Simulation summary

Calculations on DyBi2O4Cl (space group P4/mmm, tetragonal) with HSE06 hybrid DFT (remark: 4f levels left out) yield a computed min. direct gap of 2.76 eV.
Calculations on YGeSbTe4 (space group Cm, monoclinic) with AMSET without the carriers' screening of phonons (r2SCAN's bands fitted to HSE06's, with spin-orbit coupling) yield a Fröhlich scattering fraction for holes in the impurity-free crystal at 900 K of 92 %, a thermoelectric power factor (PF) anisotropy ratio, best/worst axis, with hole doping optimized for the best axis (AMSET, T = 900 K) of 13.9, a peak thermoelectric power factor (PF) for holes along the most favorable axis calculated with AMSET at 900 K of 14.6 μW/(cm K²), an AMSET electrical conductivity at 900 K for a hole concentration of 10¹⁹ cm⁻³ of 15 S/cm and a hole mobility at p = 10¹⁹ cm⁻³ and 900 K (AMSET) of 9 cm² V⁻¹ s⁻¹.
Calculations on MgTiON (space group P4/mmm) with r2SCAN meta-GGA yield a highest magnetic moment on any atom of 0.30 μ_B, a volume magnetization μ_0M of 0.00 T, an abs(P(E_F)) of 0.00 % and a ferromagnetic stabilization energy relative to the lowest competing magnetic order of -8 meV per magnetic atom.
Calculations on KNbS2 (space group R3m) with HSE06 hybrid DFT yield a computed min. direct gap of 1.61 eV.
With HSE06 hybrid DFT, we obtain for Tl2PbS2 (space group R-3m) a computed min. direct gap of 0.61 eV.
Calculations on Ba2NiTeO6 (space group Fm-3m, cubic) with harmonic phonons (r2SCAN+U, with PBEsol+U's Born charges) yield a r2SCAN+U frequency of the lowest zone-center optical mode (imaginary reported as negative) of 127 1/cm, a highest Γ-point phonon frequency without LO-TO splitting (r2SCAN+U) of 705 1/cm, a r2SCAN+U frequency of the lowest cell-doubling zone-boundary phonon (imaginary modes listed as negative) of 86 1/cm, a largest imaginary phonon frequency (r2SCAN+U, reported as negative, 0 if none) of 0 1/cm, a maximum phonon frequency (r2SCAN+U) of 712 1/cm and an average phonon frequency (r2SCAN+U) of 305 1/cm. In the lab, Ba2NiTeO6 (R-3m) shows a highest zone-centre phonon of 752 cm⁻¹ (polycrystal, 300 K, Raman).
With r2SCAN+rVV10, we obtain for the CsNdCuTe3 (100) surface (space group Cmcm, orthorhombic) a WF of 4.3 eV.
With DFT (PBEsol), we obtain for Pd4H3 (space group Cmmm) an average volume per atom of 9 Å³/atom.
Calculations on Na8Li(CN2)3(N3)3 (space group Pm-3m, cubic) with r2SCAN, of the electrons alone, at long wavelengths yield an optical birefringence of 0.000 and an index of refraction of 1.601.
With PBEsol, with HSE06's band energies, we obtain for CaSnTe2 (space group P4/nmm) (carriers: holes) a full-matrix-element hole mobility along the axis where it is largest of 790 cm² V⁻¹ s⁻¹, a hole mobility perpendicular to the c axis in a tetragonal, trigonal or hexagonal crystal of 790 cm² V⁻¹ s⁻¹, a μ_h along c (tetragonal, trigonal or hexagonal) of 16 cm² V⁻¹ s⁻¹, a weighted hole mobility μ(m*_DOS/m_e)^(3/2) of 330 cm² V⁻¹ s⁻¹, a momentum scattering time of holes of 27 fs and an abs(S) at n_h = 10¹⁸ cm⁻³ (same model) of 430 μV K⁻¹.
With HSE06 hybrid DFT, we obtain for VS (space group P63/mmc) a highest Γ-point phonon frequency without LO–TO splitting (HSE06) of 350 1/cm, a HSE06 I_IR of the most intense line of 174 km/mol per formula unit, a ΣI_IR/V (all modes, HSE06) of 10.61 km/mol per Å³ and a HSE06-calculated ratio of the strongest infrared line's strength to the summed strength of all lines of 51 %.
Calculations on K3CuO3 (space group P42/mnm, tetragonal) with r2SCAN+U yield a net magnetization of 0.0 Bohr magnetons per atom.
With r2SCAN meta-GGA, we obtain for Ca2HfZrS6 (space group P21/c) a net magnetization of 0.0 Bohr magnetons per atom.
With r2SCAN meta-GGA, we obtain for the Rh3AlBi2 (20-21) surface (space group P-62m, hexagonal) a surface energy of 0.8 J/m2.
Calculations on Ni2Pd3O8 (space group R-3m, rhombohedral) (temperature: 300) with r2SCAN+U (remark: without scattering by spins) yield a largest eigenvalue of κ_lat (r2SCAN+U, phonon BTE, T = 300 K) of 18.54 W/m·K, an average lattice thermal conductivity of the isotopically pure crystal at room temperature (BTE, r2SCAN+U) of 14.87 W/m·K, a lattice thermal conductivity along the a axis at room temperature from the Boltzmann transport equation with r2SCAN+U of 18.54 W/m·K, a r2SCAN+U phonon thermal conductivity in the b direction at room temperature from the Boltzmann transport equation of 18.54 W/m·K and a lattice thermal conductivity along the c axis at room temperature (BTE, r2SCAN+U) of 6.52 W/m·K.
Calculations on a magnesium-on-indium antisite (Mg_In) in AgMg2InS4 (space group Cmmm, orthorhombic) with a hydrogen-like model (on r2SCAN+rVV10's band mass) (remark: a hydrogen-like estimate) yield an acceptor transition level relative to the valence band maximum of 0.01 eV and a depth of the deepest CTL from the closest band edge of 0.01 eV.
With r2SCAN meta-GGA, we obtain for Ba3SrSi8 (space group P-3m1, trigonal) a formation enthalpy of -0.4 eV atom⁻¹.
With Eliashberg theory (on r2SCAN's linear response, with PBEsol's spin-orbit correction), we obtain for ZnPt3O4 (space group P-43n) (spin-orbit: if heavy) a T_c from the isotropic Eliashberg equations using r2SCAN with any SOC correction applied of 0.0 K, an anisotropic Eliashberg T_c (r2SCAN, with any spin-orbit correction) of 0.0 K, a λ_e-ph of 0.16, an ω_ln of 18.5 meV, a γ (r2SCAN, with SOC correction if any) of 5.62 mJ/(mol K²) and a λ⟨ω²⟩ (r2SCAN, with any SOC correction) of 198 meV².
Calculations on Cs2TlAs7 (space group P212121, orthorhombic) with HSE06 hybrid DFT yield a computed energy gap of 1.2 eV.
Calculations on cadmium gallate (space group Fd-3m, cubic) (temperature: 300) with Boltzmann equation in PET-MAD, on a structure that the potential relaxed and DFT didn't yield a mean phonon thermal conductivity κ_ph at room temperature from the Peierls-Boltzmann equation with a learned interatomic potential of 10.27 W/m·K, a κ_L along the highest-κ_L direction (BTE, MLIP, 300 K) of 10.27 W/m·K, a phonon thermal conductivity κ_ph in the direction where it is lowest, from the Boltzmann equation with an ML potential at room temperature of 10.27 W/m·K, a MLIP-based Boltzmann-transport lattice thermal conductivity anisotropy (highest/lowest direction) at room temperature of 1.00, an isotropic average of κ_l at room temperature in the absence of isotopic disorder (MLFF-based Boltzmann transport calculation) of 10.38 W/m·K and an average phonon broadening relative to mode frequency at room temperature from the BTE with a machine-learning force field of 2.10 %.
With r2SCAN+U, we obtain for CuPtO2 (space group Pmna, orthorhombic) (temperature: 300) (remark: without scattering by spins) a largest eigenvalue of κ_lat (r2SCAN+U, phonon BTE, T = 300 K) of 57.43 W/m·K, an average lattice thermal conductivity of the isotopically pure crystal at room temperature (BTE, r2SCAN+U) of 52.83 W/m·K, a lattice thermal conductivity along the a axis at room temperature from the Boltzmann transport equation with r2SCAN+U of 57.43 W/m·K, a r2SCAN+U phonon thermal conductivity in the b direction at room temperature from the Boltzmann transport equation of 42.03 W/m·K and a lattice thermal conductivity along the c axis at room temperature (BTE, r2SCAN+U) of 55.51 W/m·K.
With r2SCAN meta-GGA, we obtain for Mg5SnO4(BO3)2 (space group P2/m) a formation enthalpy of -2.7 eV atom⁻¹.
With r2SCAN meta-GGA, we obtain for Fe2CoAs2P4 (space group P-1) a K_0 of 170 GPa.
With HSE06 hybrid DFT, we obtain for Cs2Se2S (space group Pmc21) a computed min. direct gap of 1.90 eV and a computed band gap with SOC of 1.76 eV.